Calculated properties

Task: estimate the DFT-PBEsol result for NbAl3 (space group P4/mmm).
Answer: Debye characteristic temperature from elastic data 385.6 K

Q: What does PET-MAD-S 1.6 (machine-learned potential) give for Ba2N2Br (space group C2/c)?
A: The volume is 25.3 Å³/atom.

Task: estimate the mBEEF result for the zirconium tin sulfide Zr2SnS6 (space group C2/m) (remark: doubtful: it includes the strain energy of another functional's geometry).
Answer: E_form -1.25 eV per atom

Task: estimate the mTASK result for the cesium indium sulfide CsInS2 (space group R-3m).
Answer: orientationally averaged effective hole mass (harmonic average) 0.830 m_0

Task: estimate the HSE06+D3(BJ) result for the hafnium vanadium iodide HfVI6 (space group C2/m) (+0.75% biaxial strain in the (0001) plane).
Answer: magnetization M 0.00 Bohr magnetons per atom

Q: What does evGW0@r²SCAN give for cubic perovskite cesium magnesium chloride?
A: The theoretical energy gap is 7.53 eV.
As measured, CsMgCl3 (P63/mmc) has a band gap of 8.5 eV.

Q: What does PBEsol+SOC give for the strontium iridium rhodium oxide SrIrRhO6 (space group P312) (remark: doubtful)?
A: The magnetization M is 0.01 Bohr magnetons per atom.

Q: What does DFT (r2SCAN) give for YScInN3 (space group P3m1) (-3% biaxial strain in the (0001) plane, other dimensions held)?
A: The strain energy is 37.60 meV atom⁻¹ and the direction-averaged in-plane stress σ_ip (positive for tension) is -16.21 GPa.

Task: estimate the DFT-PBEsol result for Ga4InP3As2 (space group R3m) (+0.5% uniaxial strain along [11-20]) (remark: without LO-TO splitting).
Answer: highest-frequency Γ mode without LO–TO splitting 372 cm⁻¹

Q: What does DFT (r2SCAN) give for the iron tungsten boride FeWB4 (space group Immm) (remark: doubtful)?
A: The modulus of rigidity (Hill average) is 152.5 GPa, the aggregate Young's modulus Y (VRH) is 383.9 GPa, the VRH Poisson's ratio is 0.259, the isotropic aggregate V_P is 7.130 km s⁻¹, the polycrystalline shear wave velocity is 4.068 km s⁻¹ and the Debye characteristic temperature from elastic data is 659.6 K.

Q: What does hybrid DFT (HSE06) give for Zn3Cd3SeTe5 (space group P3m1) (at 1.5 GPa)?
A: The change in cell volume is -3.168 %.

Q: What does PET-MAD-S 1.6 (machine-learned potential) give for NaLiCdSiS2Se2 (space group P1) (remark: without LO-TO splitting)?
A: The highest-frequency Γ mode without LO–TO splitting is 509 cm⁻¹.

Task: estimate the DFT (LDA) result for the rubidium yttrium indium chloride RbYIn2Cl6 (space group R3) (remark: doubtful: it includes the strain energy of another functional's geometry).
Answer: E_form -1.77 eV per atom

Q: What does hybrid DFT (HSE06) give for the magnesium gallium bismuth oxide Mg2GaBiO6 (space group R3) (-4.5% biaxial strain in the (10-10) plane)?
A: The volume is 10.3 Å³/atom.

Q: What does PET-OMat-S (machine-learned potential) give for the lanthanum indium selenide LaInSe2 (space group R3m)?
A: The volume is 32.6 Å³/atom.

Q: What does hybrid DFT (HSE06) give for AlGa4P2As3 (space group R3m)?
A: The volume is 21.9 Å³/atom.

Task: estimate the PBEsol+DMFT result for the strontium iron cobalt silicide SrFeCoSi2 (space group I-4m2).
Answer: theoretical energy gap 0.00 eV

Task: estimate the DFT-PBEsol result for the Sr-La compound SrLa (space group P4/nmm) (on the lattice of CaLa) (remark: doubtful).
Answer: mean Fermi velocity ⟨v_F⟩ 2.039 10⁵ m/s

Q: What does vdW-DF2 give for MnAu2GeSe4 (space group I-42m)?
A: The magnetization M is 0.39 Bohr magnetons per atom.

Task: estimate the DFT-PBEsol result for the lanthanum yttrium molybdenum nitride LaYMo2N6 (space group Pm) (remark: doubtful).
Answer: orientationally averaged effective hole mass (harmonic average) 1.337 m_0

Q: What does PET-OMAD-S (machine-learned potential) give for InAl4N2As3 (space group I-4m2) (remark: without LO-TO splitting)?
A: The highest-frequency Γ mode without LO–TO splitting is 512 cm⁻¹.

Q: What does optB88-vdW give for high-temperature Ru2Ge3 (+3% biaxial strain in the (001) plane)?
A: The theoretical lowest direct band-gap energy E_dir is 0.174 eV.
As measured, unstrained Ru2Ge3 (high-temperature, P-4c2) has a band gap of 0.34 eV (thermal gap).

Q: What does HSE06+BSE give for the calcium mercury fluoride CaHg3F8 (space group Pm-3m)?
A: The refractive index at 589 nm including excitonic effects is 1.841.

Task: estimate the DFT (r2SCAN) result for Ti2VBi (space group P4/mmm).
Answer: volume 17.7 Å³/atom

Task: estimate the SevenNet-l3i5 (machine-learned potential) result for the Sr-Ca-Rh-Sn compound SrCaRh2Sn2 (space group Imma).
Answer: E_form -0.68 eV per atom

Task: estimate the DFT-PBEsol result for the zirconium molybdenum nitride ZrMo2N (space group P4/nmm) (remark: without LO-TO splitting).
Answer: highest-frequency Γ mode without LO–TO splitting 558 cm⁻¹

Q: What does MS2 give for the Cu-Ti compound Cu3Ti (space group Fm-3m)?
A: The average DOS within approximately ±0.2 eV of the Fermi level is 0.702 states/eV per atom and the mean Fermi velocity ⟨v_F⟩ is 3.543 10⁵ m/s.

Task: estimate the DFT (LDA) result for AlB2N2P (space group I-4m2).
Answer: m_e* 0.34 m_0

Q: What does MACE-MPA-0 (machine-learned potential) give for the Nb-W-Mo compound NbW4Mo (space group C2/m) (-1.5% uniaxial strain along [010]) (remark: without LO-TO splitting)?
A: The highest-frequency Γ mode without LO–TO splitting is 262 cm⁻¹.

Q: What does DFT (r2SCAN) give for SnCd3S2Se2 (space group R3m)?
A: The average DOS within approximately ±0.2 eV of the Fermi level is 0.076 states/eV per atom.

Task: estimate the r²SCAN+SOC result for the niobium tungsten molybdenum carbide NbW2MoC4 (space group Cmm2).
Answer: average DOS within approximately ±0.2 eV of the Fermi level 0.356 states/eV per atom

Task: estimate the hybrid DFT (HSE06) result for CdHgSeS (space group Cc).
Answer: orientationally averaged effective hole mass (harmonic average) 0.216 m_0 and mixing energy relative to CdHgSe2 and CdHgS2 in the I-42d structure 3.208 meV atom⁻¹